Computed values

PtNi3Si4 in R3, +2.4% uniaxial strain along [0001]; DFT-LDA; atomic volume: 11.9 Å3/atom
Ga$_4$PAs$_3$ in P3m1, no. 156; GGA-PBE; atomic volume: 23.0 Å3/atom
indium(III) phosphide (InP) in P6$_3$mc, no. 186, on the lattice of InAs; HSE; calculated band gap: 0.70 eV; vs experiment: InP (P63mc): band gap = 1.42 eV (nanostructure, 300 K, photoluminescence)
WC-type VN in P-6m2; DFT-LDA (remark: doubtful: it includes the strain energy of another functional's geometry); ΔE$_f$: -1.62 eV atom⁻¹; vs experiment: VN (Fm-3m): formation enthalpy = -52 kcal/mol (298 K)
24R-zinc(II) sulfide; mBJ; calculated band gap: 3.81 eV; vs experiment: ZnS (β (cubic)): band gap = 3.6 eV (direct)
TiMoCo$_2$ in Cmmm, no. 65; PET-OMat-S (machine-learned potential); bulk modulus K: 203 GPa
Ag$_2$PbSnS$_5$ in P3m1, no. 156; rev-vdW-DF2; atomic volume: 21.1 Å3/atom
GeSiO$_4$ in P2$_1$/c, no. 14, +0.5% uniaxial strain along [010]; rigid-ion Morse (force field); strain energy: 0.222 meV/atom; stress along the uniaxial loading direction (positive for tension): 1.599 GPa
MoSnSe$_4$, sheet, on the lattice of VSnSe4; WC; N(E) within ~0.2 eV of E$_F$: 0.658 states/eV per atom
Li4TaBiNb2O12 in R3, +1.5% uniaxial strain along [0001]; optB88-vdW (remark: doubtful: it includes the strain energy of another functional's geometry); strain energy: -0.289 meV/atom
gold (Au) in Fm$\bar{3}$m, no. 225; GGA-PBE; C$_{44}$: 29.36 GPa; Poisson's ratio (Hill): 0.433; longitudinal sound speed in the polycrystalline material: 3.080 km s⁻¹; transverse elastic wave velocity in the polycrystal: 1.062 km s⁻¹; Debye temperature derived from elastic moduli: 137.4 K; vs experiment: C44 = 42 GPa (fcc, 298 K), Poisson's ratio = 0.44 (annealed), longitudinal speed of sound = 3200 m/s (298 K, approximate typical value), transverse speed of sound = 1.2 km/s (polycrystal, 295 K), Debye temperature = 165 K (low-temperature value)
Ga2AlNSb2 in Imm2; GGA-PBE; D$_{calc}$: 5.275 g/cm3; mean NN distance: 2.348 Å; lattice parameter a: 3.307 Å; lattice constant b: 4.319 Å; unit cell dimension c: 18.68 Å; average N-site bond length (4 nearest neighbors): 2.058 Å